WMoS3Se (Imm2), Bi substituting for Mo (site 1 of 2), 1 in 4; HSE06+D3(BJ) (remark: doubtful: the moment doesn't fit the electron count, so bands are partly filled on this k-mesh); calculated largest spacing between adjacent energy levels near the Fermi level: 0.324 eV; calculated occupied-unoccupied gap: 0.000 eV; total spin magnetic moment of the cell: 0.500 Bohr magnetons; largest atomic spin magnetic moment: 0.309 Bohr magnetons
cubic pyrochlore calcium pyrotantalate; hybrid DFT (HSE06); calculated largest spacing between adjacent energy levels near the Fermi level: 3.844 eV; calculated occupied-unoccupied gap: 3.844 eV
enargite-type copper selenophosphate; hybrid DFT (HSE06); calculated largest spacing between adjacent energy levels near the Fermi level: 1.083 eV; calculated occupied-unoccupied gap: 1.083 eV [expt.: band gap 1.35 eV (optical band gap)]
Cu2ZnGeTe4 (I-42m), Co substituting for Cu, 1 in 8; hybrid DFT (HSE06) (remark: doubtful: the moment doesn't fit the electron count, so bands are partly filled on this k-mesh); calculated largest spacing between adjacent energy levels near the Fermi level: 0.248 eV; calculated occupied-unoccupied gap: 0.000 eV; total spin magnetic moment of the cell: 2.75 Bohr magnetons; largest atomic spin magnetic moment: 2.430 Bohr magnetons
rhombohedral AgF6Na (R-3), Mg(Na), 1-in-4 replacement; DFT-PBEsol; calculated largest spacing between adjacent energy levels near the Fermi level: 0.639 eV; calculated occupied-unoccupied gap: 0.000 eV
pinchite (Cl2Hg5O4), S(O), 1-in-16 replacement; r2SCANh; calculated largest spacing between adjacent energy levels near the Fermi level: 1.349 eV; calculated occupied-unoccupied gap: 1.349 eV
orthorhombic BaGa4O7 (Pmn2_1); hybrid DFT (HSE06); calculated largest spacing between adjacent energy levels near the Fermi level: 4.638 eV; calculated occupied-unoccupied gap: 4.638 eV
wurtzite MgSe (P63mc), Ag substituting for Mg, 1 in 24; DFT (r2SCAN); calculated largest spacing between adjacent energy levels near the Fermi level: 2.753 eV; calculated occupied-unoccupied gap: 0.171 eV [expt.: undoped MgSe (zincblende, F-43m): band gap 4.0 eV]
tetragonal Na4O5U (I4/m); DD-r2SCANH; calculated largest spacing between adjacent energy levels near the Fermi level: 5.674 eV; calculated occupied-unoccupied gap: 5.674 eV
monoclinic HfS4Sn (C2/m), Ti(Sn), 1-in-6 replacement; DSH; calculated largest spacing between adjacent energy levels near the Fermi level: 1.401 eV; calculated occupied-unoccupied gap: 1.401 eV
Hg2Zn5S6Se (P1), neutral Zn vacancy (site 3 of 5), 28-atom cell; r2SCAN+SOC; calculated largest spacing between adjacent energy levels near the Fermi level: 1.429 eV; calculated occupied-unoccupied gap: 0.000 eV
monoclinic Al3Ga3N7Sc (Cm); DD-r2SCANH; calculated largest spacing between adjacent energy levels near the Fermi level: 4.660 eV; calculated occupied-unoccupied gap: 4.660 eV
tetragonal MgSe2Zn (I-42d); hybrid DFT (HSE06); calculated largest spacing between adjacent energy levels near the Fermi level: 3.029 eV; calculated occupied-unoccupied gap: 3.029 eV
BaIn2As2 (P2/m); DFT (r2SCAN); calculated largest spacing between adjacent energy levels near the Fermi level: 0.441 eV; calculated occupied-unoccupied gap: 0.441 eV
PtSe4Te, nanosheet; HSEsol; calculated largest spacing between adjacent energy levels near the Fermi level: 0.949 eV; calculated occupied-unoccupied gap: 0.949 eV
reidite (ZrSiO4) (I41/a), Fe substituting for Si, 1 in 8; DFT (r2SCAN); calculated largest spacing between adjacent energy levels near the Fermi level: 1.321 eV; calculated occupied-unoccupied gap: 1.080 eV [expt.: undoped ZrSiO4 (body-centred tetragonal, I41/amd): band gap 6.5 eV (approximate experimental value)]
orthorhombic HgMgSeTe (Pmm2); DFT (LDA); calculated largest spacing between adjacent energy levels near the Fermi level: 0.300 eV; calculated occupied-unoccupied gap: 0.300 eV
orthorhombic Al2As3In4P3 (Pmm2), S(P) (site 2 of 3), 1-in-6 replacement; hybrid DFT (HSE06); calculated largest spacing between adjacent energy levels near the Fermi level: 1.072 eV; calculated occupied-unoccupied gap: 0.000 eV
trigonal Bi5SbTe9 (P3m1); r2SCAN+D3(BJ); calculated largest spacing between adjacent energy levels near the Fermi level: 0.612 eV; calculated occupied-unoccupied gap: 0.612 eV
Ge2O3, nanosheet; HSEsol; calculated largest spacing between adjacent energy levels near the Fermi level: 4.982 eV; calculated occupied-unoccupied gap: 4.982 eV
monoclinic Cd3Mg2Se6Zn (Cm), V(Mg)^{0} (site 1 of 2), 36-atom supercell; DFT (r2SCAN) (remark: doubtful: the moment doesn't fit the electron count, so bands are partly filled on this k-mesh); calculated largest spacing between adjacent energy levels near the Fermi level: 1.700 eV; calculated occupied-unoccupied gap: 0.000 eV
cubic perovskite CsCdF3 (Pm-3m), Mg substituting for Cd, 1 in 7; DD-RSH-CAM; calculated largest spacing between adjacent energy levels near the Fermi level: 8.898 eV; calculated occupied-unoccupied gap: 8.898 eV
stannite Cu2CdSiTe4 (I-42m); TPSSh; calculated largest spacing between adjacent energy levels near the Fermi level: 1.101 eV; calculated occupied-unoccupied gap: 1.101 eV
rhombohedral Cr2NiO6Ti (R3); hybrid DFT (HSE06); calculated largest spacing between adjacent energy levels near the Fermi level: 3.778 eV; calculated occupied-unoccupied gap: 3.778 eV; largest atomic spin magnetic moment: 2.632 Bohr magnetons